Computed values

With DFT (r2SCAN), we obtain for tetragonal Ba2Nb5O9 (P4/mmm, #123) a formation energy of -2.82 eV per atom. With DFT (r2SCAN), we obtain for monoclinic Ag3LiO6Ti2 (C2/m, #12) a formation energy of -2.07 eV per atom. Calculations on Be3Si3B2N8 (Pc) with hybrid DFT (HSE06) yield a formation energy of -1.22 eV per atom. With DFT (r2SCAN), we obtain for Ru3Ta4O14 (P42/mnm) a formation energy of -2.35 eV per atom. With r2SCAN+U+rVV10, we obtain for monoclinic Cs2La2O10Ti3 (C2/c, #15) a formation energy of -3.33 eV per atom. Calculations on NbSbO4 (Pna21) with DFT (r2SCAN) yield a formation energy of -2.31 eV per atom. With r2SCAN+rVV10, we obtain for BiO(HCO3) (C2/m) a formation energy of -1.39 eV per atom. With DFT (r2SCAN), we obtain for Ni4GeAs3 (P63/mmc) a formation energy of -0.29 eV per atom. With DFT (r2SCAN), we obtain for cubic Ag3Ge5P6 (I-43m, #217) a formation energy of -0.05 eV per atom. With r2SCAN+U, we obtain for Bi2CoO4 (P-421c) a formation energy of -1.30 eV per atom. Calculations on monoclinic GeO7Zr3 (C2/c, #15) with DFT (r2SCAN) yield a formation energy of -3.28 eV per atom. Calculations on tetragonal As5Cs2Cu4Rh2 (I4/mmm, #139) with DFT (r2SCAN) yield a formation energy of -0.38 eV per atom. Calculations on monoclinic Ag2Cs3LiS2Te (P21/m, #11) with HSE06+D3 yield a formation energy of -0.97 eV per atom. With r2SCAN+rVV10, we obtain for Cs2Sc4O7 (Cmc21) a formation energy of -3.33 eV per atom. With DFT (r2SCAN), we obtain for Nd2Ti3O9 (P-3c1) a formation energy of -3.49 eV per atom. With r2SCAN+rVV10, we obtain for triclinic O26Sc3YZr10 (P-1, #2) a formation energy of -3.80 eV per atom. With r2SCAN+rVV10, we obtain for monoclinic Se4TiV (P2/m, #10) a formation energy of -1.07 eV per atom. With hybrid DFT (HSE06), we obtain for Sr2CrWO6 (C2/m) a formation energy of -2.61 eV per atom. With r2SCANh, we obtain for Sr16PdSn7O30(O2) (Pm) a formation energy of -2.51 eV per atom. With hybrid DFT (HSE06), we obtain for rhombohedral Ni3O6Te (R3, #146) a formation energy of -1.32 eV per atom. Experiment gives it a formation enthalpy of -1265 kJ/mol (powder, 298 K, transpiration vapour pressure). With r2SCAN+rVV10, we obtain for tetragonal As8Na2Sn2Zn7 (P-4m2, #115) a formation energy of -0.32 eV per atom. With hybrid DFT (HSE06), we obtain for Cu2TiO3 (P4/mmm) a formation energy of -1.78 eV per atom. With r2SCAN+D4, we obtain for tetragonal HfSiTe (P4/ncc, #130) a formation energy of -0.79 eV per atom. Calculations on hexagonal B7TlZr4 (P-6m2, #187) with DFT (r2SCAN) yield a formation energy of -0.92 eV per atom. With DFT (r2SCAN), we obtain for rhombohedral AlFe (R-3m, #166) a formation energy of -0.23 eV per atom. In the lab, AlFe (B2, Pm-3m) shows a formation enthalpy of -12.2 kcal/mol, or -0.265 eV/atom. Calculations on triclinic ordered MgIn0.25Ga1.75Te4 (P1, #1) with DFT (r2SCAN) yield a formation energy of -0.59 eV per atom. Calculations on trigonal Co2F6Sr (P-31m, #162) with hybrid DFT (HSE06) yield a formation energy of -3.03 eV per atom. With DFT (r2SCAN), we obtain for hexagonal OSi3Ti3W2 (P63/mcm, #193) a formation energy of -1.08 eV per atom. With DFT (r2SCAN), we obtain for Gd4GaTe3 (P2/c) a formation energy of -1.38 eV per atom. With DFT (r2SCAN), we obtain for tetragonal CaHf2N3OSc (P4/nmm, #129) a formation energy of -2.29 eV per atom. With DFT (r2SCAN), we obtain for orthorhombic Pt5Si3 (Pbam, #55) a formation energy of -0.55 eV per atom. Calculations on MgCrO4 (P63mc) with DFT (r2SCAN) yield a formation energy of -2.22 eV per atom. When MgCrO4 (phase not stated) is measured, the formation enthalpy is -321.1 kcal/mol (298 K).